Computed values

| Formula | Symmetry | Functional | Shear modulus [GPa] | Young's modulus [GPa] | experiment |
|---|---|---|---|---|---|
| Co3Cu2O5 | R3m | r²SCAN+U | 63 | 169 | - |
| B4O5S | C2 | r²SCAN+rVV10 | 25 | 61 | - |
| MnTiN2 | P2/c | DFT-r2SCAN | 98.6 | 253 | - |
| Ba2CuHgO4 (Hg-1201) | P4/mmm | DFT-r2SCAN | 26 | 69 | - |
| Co2PdBi2 | I4/mmm | DFT-r2SCAN | 22 | 61 | - |
| Mn2Co5Sn | P4/mmm | DFT-r2SCAN | 102 | 258 | - |
| AlMn4Ti4 | R-3 | DFT-r2SCAN | 52 | 119 | - |
| SrVO3 | P63/mmc | DFT-r2SCAN | 72 | 186 | SrVO3 (Pm-3m): shear modulus 90 GPa, Young's modulus 224 GPa |
| CaO4Zn3 | Cm | DFT-r2SCAN | 26 | 74 | - |
| Fe3O7V | R3m | r²SCAN+U | 46 | 125 | - |
| C3Mn5V | P2/m | DFT-r2SCAN | 101 | 250 | - |
| Er2Mn3Ru4B6 | R-3m | DFT-r2SCAN | 108 | 264 | - |
| FePd3Sb4Sc4 | P-43m | r²SCAN+rVV10 | 51 | 133 | - |
| Fe3Ga4Ge3 | Im-3m | DFT-r2SCAN | 30 | 81 | - |
| BrCl3Re | Pbca | r²SCAN+rVV10 | 10 | 25 | - |
| BMnRh | Amm2 | DFT-r2SCAN | 85 | 225 | - |
| Ru3IrO8 | Immm | DFT-r2SCAN | 108 | 285 | - |
| AlPO4 (aluminium orthophosphate) | Pnma | DFT-r2SCAN | 83 | 193 | AlPO4 (α-quartz type, P3121): shear modulus 33.02 GPa (298 K, Hill average from single-crystal constants, ultrasonic pulse) |
| CaY2H6 | Immm | DFT-r2SCAN | 50 | 121 | - |
| MgZnMo2N4 | R3m | DFT-r2SCAN | 120 | 312 | - |
| Bi3RbS5 | Pnma | r²SCAN+rVV10 | 15 | 39 | - |
| CrO7V2 | C2/c | DFT-r2SCAN | 88 | 223 | - |
| Mg3SbN | R-3m | DFT-r2SCAN | 47 | 117 | - |
| Na3Fe2IrAs3 | Pmmn | DFT-r2SCAN | 30 | 76 | - |